Computed values

Rh8Ni (I4/mmm) by GGA-PBEsol → electronic DOS in a window of about ±0.2 eV centered on the Fermi energy 1.518 states/eV per atom
Bi₂Te₃ (R3m), 2D sheet, 3 layers by r2SCAN+D3(BJ) → cleavage energy 0.32 J/m^2
Ta₄GaGeC₂ (P6̄m2) by r2SCAN+rVV10 → electronic DOS in a window of about ±0.4 eV centered on the Fermi energy 0.364 states/eV per atom
La₆SnO₁₂ (R3̄), neutral O monovacancy (next to 1 Sn), 38-atom cell by r²SCAN → maximum change in position of a host atom 0.251 Å
ordered CoSi₁.₅Ge₀.₅ (Pn3̄m) by r²SCAN → bulk modulus B_0 187 GPa
ZrCo₂Al (Pm3̄m) by r²SCAN → elastic stiffness constant C44 80.60 GPa, maximum atom-resolved spin moment 0.980 Bohr magnetons, ν_VRH 0.276, longitudinal sound velocity v_l (polycrystalline) 6.063 km s⁻¹, polycrystalline transverse sound velocity 3.373 km s⁻¹, θ_D from the mean sound velocity 464.0 K
Ba₄SrAu(010) surface (P2₁/m), 4.2 Å film by r²SCAN → average nearest-neighbor distance 3.382 Å, slab thickness between the outermost nuclei 4.184 Å, shortest interatomic distance 3.132 Å
ordered GaP₀.₅As₀.₅ (Pm), Se on the P site (site 1 of 4), 1 in 8 by HSE06 → computed largest spacing between adjacent energy levels near the Fermi level 1.408 eV, computed HOMO-LUMO energy gap ΔE_HL 0.000 eV [experiment: undoped GaP0.5As0.5 (alloy, F-43m): band gap 2.0 eV (300 K)]
Mg₃YZn₃(0001) surface (P6₃/m), 11.4 Å film by N12-SX (remark: doubtful: it includes the strain energy of another functional's geometry) → E_surf 1.20 J/m^2
Mo₃ReS₅Se₃ (Cm), neutral S monovacancy (site 1 of 5), 24-atom cell, from the pure elements by HSE06 (remark: doubtful: it includes the strain energy of another functional's geometry) → energy of formation 3.14 eV
K2TlVSe4 (I-42m), (001) surface, 11.4 Å film by GGA-PBEsol → computed VBM–CBM gap 0.97 eV
L21 TiCo₂Sn(110) surface, 6.4 Å film by GGA-PBEsol → magnetic moment per atom 0.02 μ_B/atom
CsNaMg₂Sb₂ (P4mm), Sn on the Sb site (site 2 of 2), 1 in 8 by PET-OMat-S (machine-learned potential) → energy of substitution 1.39 eV
Cr₃Se₄ (P1̄) by GGA-PBEsol → electronic DOS in a window of about ±0.4 eV centered on the Fermi energy 0.499 states/eV per atom, maximum atom-resolved spin moment 2.682 Bohr magnetons [experiment: Cr3Se4 (C2/m): ordered moment 4 μB (for Cr, 4.2 K, Cr I site)]
FeAl2 (Fd-3m), neutral Al-on-Fe antisite, 24-atom cell, Al-rich by LAK (remark: doubtful: it includes the strain energy of another functional's geometry) → energy of formation 0.26 eV
Pd3Bi (Pmma), (100) surface, 7.0 Å film by HSE06 (remark: doubtful: it includes the strain energy of another functional's geometry) → E_surf 0.93 J/m^2